Computed values

We ran GGA-PBE on cubic Al2 Pt1 Ti1 [Fm-3m, No. 225] and found that its bulk modulus K is 141 GPa.
We ran GGA-PBEsol on trigonal Al1 N3 Sc1 Y1 [P3m1, No. 156] and found that its bulk modulus K is 203 GPa.
We ran r²SCAN on cubic Zn3 Zr1 [Pm-3m, No. 221] and found that its bulk modulus K is 106 GPa.
When L10 PtZn is calculated with PET-OMat-S (machine-learned potential), the bulk modulus K is 171 GPa.
We ran MACE-MPA-0 (machine-learned potential) on BaCaAl8 [Cmmm] and found that its bulk modulus K is 54 GPa.
When cubic Ni1 Sn1 [Pm-3m, No. 221] is calculated with DFT-LDA, the bulk modulus K is 148 GPa.
We ran MACE-MPA-0 (machine-learned potential) on tetragonal B2 Ir3 Mn2 Pt3 [P4mm, No. 99] and found that its bulk modulus K is 220 GPa.
We ran PET-OMat-S (machine-learned potential) on tetragonal C5 Si4 Sn1 [I-4, No. 82] and found that its bulk modulus K is 186 GPa.
When trigonal Hg1 S2 Zn1 [P3m1, No. 156] is calculated with DFT-LDA, the bulk modulus K is 73 GPa.
We ran GGA-PBEsol on rock-salt InN [Fm-3m] (on the lattice of ScN) and found that its bulk modulus K is 305 GPa. When unstrained InN (Fm-3m) is measured, the bulk modulus is 170 GPa.
We ran r2SCAN+D3(BJ)-ATM on tetragonal As1 Ga3 Sb2 [I-4m2, No. 119] and found that its bulk modulus K is 60 GPa.
When trigonal Si5 Sn1 [P3m1, No. 156] is calculated with GFN1-xTB (tight binding), the bulk modulus K is 76 GPa.